Simulation summary

Task: estimate the GGA-PBEsol result for Rb₂TeSeS₄ (No. 1).
Answer: theoretical minimum direct band gap 1.340 eV

Task: estimate the GGA-PBEsol result for UNiGa5 (P4/mmm) (remark: not the ground state).
Answer: lattice parameter along the a axis 4.180 Å, c-axis length 6.674 Å, ρ 9.188 g/cm3 and average nearest-neighbor distance ⟨dNN⟩ 2.593 Å
As measured, UNiGa5 (P4/mmm) has a = 4.231, c = 6.774 Å (diffraction).

Task: estimate the r²SCAN+SOC result for YSn3 (P4/mmm).
Answer: electronic density of states near the Fermi level (within about 0.4 eV) 0.460 states/eV per atom

Q: What does MACE-MPA-0+D3(BJ) (machine-learned potential) give for NdHI₂ (No. 160) (remark: not the ground state)?
A: The elastic stiffness constant C44 is 5.24 GPa and the isotropic Poisson ratio (VRH) is 0.212.

Q: What does r²SCAN give for Cd2Hg3S3Se2 (Imm2)?
A: The lattice parameter along the a axis is 4.263 Å, the b-axis lattice constant is 4.266 Å, the c-axis length is 29.95 Å, the ρ is 6.590 g/cm3 and the average nearest-neighbor distance ⟨dNN⟩ is 2.584 Å.

Task: estimate the GGA-PBEsol result for BaFe₂P₄O₁₄ (No. 15) (remark: not the ground state).
Answer: average volume per atom 12.6 Å^3/atom
Experiment gives BaFe2P4O14 (C2/c) a volume of 12.44 Å³/atom (298 K, diffraction).

Task: estimate the EAM (force field) result for Zr₂PdCu (No. 123) (uniaxial [110] strain of +1%) (remark: doubtful: it relaxed to a cell whose proportions differ from the given one's by over 8%).
Answer: strain energy 0.375 meV per atom and uniaxial stress (tension positive) 0.676 GPa

Task: estimate the r²SCAN+D3(BJ) result for C10H6Se2 (P-1).
Answer: average volume per atom 11.6 Å^3/atom
Experimentally, it has a volume of 12.25 Å³/atom (298 K, diffraction).